CaSnSiO5 (C2/c) | LAK | volume 12 Å³ per atom [experiment: volume 12.17 Å³/atom (diffraction)]
alpha-Gd | HSE06+D3 | volume 32 Å³ per atom [experiment: volume 33.10 Å³/atom (diffraction)]
MoBr3 (Pmmn) | rev-vdW-DF2 | volume 28 Å³ per atom [experiment: volume 28.70 Å³/atom (298 K, diffraction)]
Ba2GdInSe5 (Cmc2_1) | vdW-DF3-opt2 (remark: in its own antiferromagnetic order) | net magnetic moment 0.0 μB per atom
LiNb3O8 (P2_1/c) | RPBE | electronic permittivity 5.30
monoclinic NaSbS2 (C2/c) | LDA | volume 22 Å³ per atom [experiment: NaSbS2 (P-1): volume 23.95 Å³/atom (diffraction)]
RuIn3 (P42/mnm) | SCAN | formation energy -0.3 eV per atom
Bi2ZnB2O7 (Pba2), on the r2SCAN structure | HISS | calculated band gap 4.3 eV [experiment: Bi2ZnB2O7 (phase not stated): band gap 3.03 eV]
CsCl-type CsBr | HSEsol | calculated band gap 5.6 eV [experiment: band gap 7.3 eV]
filled skutterudite CeOs4P12 | r²SCAN | cohesive energy 5.24 eV per atom
scheelite-type CaWO4 | rev-vdW-DF2 | elastic constant C33 128 GPa | elastic constant C44 32.1 GPa | elastic constant C66 38.8 GPa [experiment: C33 128 GPa (single crystal, 293 K), C44 34 GPa (single crystal, 293 K), C66 40.7 GPa (scheelite, single crystal, 298 K)]
L21 Ni2ZrAl | HSEsol | volume 14 Å³ per atom